Calculated properties

Q: What does r2SCAN meta-GGA give for a (101)-oriented tetragonal Lu2MoO6 surface in I-42m, tetragonal (15.4 Å film)?
A: The E_vac − E_CBM is 3.3 eV.

Q: What does HSE06 hybrid DFT give for a (001)-oriented tetragonal ScAgTe2 surface in P-421m, tetragonal (9.1 Å film)?
A: The E_vac − E_CBM is 3.8 eV.

Task: estimate the r2SCAN meta-GGA result for a (010)-oriented monoclinic Ag2Cr2SnS6 surface in C2/m, monoclinic (10.7 Å film).
Answer: E_vac − E_CBM 4.6 eV

Task: estimate the mBEEF result for a (100)-oriented tetragonal K3OBr surface in P4/mbm, tetragonal (7.3 Å film).
Answer: E_vac − E_CBM 1.1 eV

Experimentally, Fe2O3 (α, R-3c) has an electron affinity of 4.5 eV.
Q: What does r2SCAN meta-GGA give for the (11-20) surface of α-Fe2O3 in R-3c (9.4 Å film)?
A: The E_vac − E_CBM is 5.7 eV.

Q: What does HSEsol give for a neutral vanadium antisite on the I site (next to 1 Cd and 2 V) in a sheet of VCdI4 (36-atom cell) (remark: doubtful)?
A: The E_vac − E_CBM is 3.8 eV.

When LiI (Fm-3m) is measured, the electron affinity is 1.4 eV.
Q: What does MS-PBEl give for the (110) surface of LiI in Fm-3m (8.4 Å film)?
A: The E_vac − E_CBM is 1.7 eV.

Q: What does DFT (PBEsol) give for a (100)-oriented monoclinic In2Al3P5 surface in C2, monoclinic (17.8 Å film)?
A: The E_vac − E_CBM is 3.6 eV.

Q: What does r²SCAN+SOC give for a (010)-oriented monoclinic CsK4H5 surface in C2/m, monoclinic (8.1 Å film)?
A: The E_vac − E_CBM is 0.5 eV.

Task: estimate the HISS result for a (101)-oriented scheelite strontium tungstate surface (9.8 Å film).
Answer: E_vac − E_CBM 0.8 eV

Q: What does HSE06 hybrid DFT give for a (010)-oriented monoclinic iridium diphosphide surface in P21/c, monoclinic (11.6 Å film)?
A: The E_vac − E_CBM is 4.9 eV.

Task: estimate the r²SCAN-L result for a freestanding sheet of monoclinic InSbS4 in P2/m, monoclinic (1 layer).
Answer: E_vac − E_CBM 5.8 eV

Task: estimate the HISS result for a (100) film of CuAsSe2 (about 8 Å thick (on the ordered crystal's own axes)).
Answer: E_vac − E_CBM 4.5 eV

Q: What does r2SCAN meta-GGA give for a (010)-oriented orthorhombic ZnGaSnSb3 surface in Imm2, orthorhombic (8.9 Å film)?
A: The E_vac − E_CBM is 4.4 eV.

Q: What does HSE06 hybrid DFT give for a (010)-oriented monoclinic SnBiSe3 surface in P21/m, monoclinic (4.0 Å film)?
A: The E_vac − E_CBM is 4.5 eV.

Q: What does HLE17 give for a (10-10)-oriented trigonal Ba2SrS3 surface in P-3m1, trigonal (3.8 Å film)?
A: The E_vac − E_CBM is 2.2 eV.

Task: estimate the WC result for a (100)-oriented tetragonal Rb2AgAuH6 surface in I4/mmm, tetragonal (8.7 Å film).
Answer: E_vac − E_CBM 2.2 eV

Task: estimate the r2SCAN meta-GGA result for the (010) surface of Cd3Zn2SeTe4 in Imm2 (4.4 Å film).
Answer: E_vac − E_CBM 3.6 eV

Q: What does r2SCAN meta-GGA give for a (010)-oriented monoclinic Cd3HgSeTe3 surface in Cm, monoclinic (11.3 Å film)?
A: The E_vac − E_CBM is 4.2 eV.

In the lab, Al2O3 (phase not stated) shows an electron affinity of 1.92 eV.
Q: What does r²SCAN+D3(BJ) give for a (10-10)-oriented hexagonal alumina surface in P63/mmc, hexagonal (10.5 Å film)?
A: The E_vac − E_CBM is 3.2 eV.

Task: estimate the mTASK result for a (100)-oriented orthorhombic Al2BP3 surface in Imm2, orthorhombic (5.4 Å film).
Answer: E_vac − E_CBM 4.7 eV

In experiments on ZnTe (F-43m), the electron affinity is 3.53 eV.
Task: estimate the HSE06 hybrid DFT result for a (100)-oriented tetragonal zinc telluride surface in P42/mnm, tetragonal (11.1 Å film).
Answer: E_vac − E_CBM 3.3 eV

Task: estimate the BEEF-vdW result for a (11-20)-oriented rhombohedral Ga4N3P surface in R3m, rhombohedral (6.7 Å film).
Answer: E_vac − E_CBM 4.5 eV

Q: What does MS-PBEl give for a sheet of Sr2ZnO2I2?
A: The E_vac − E_CBM is 3.4 eV.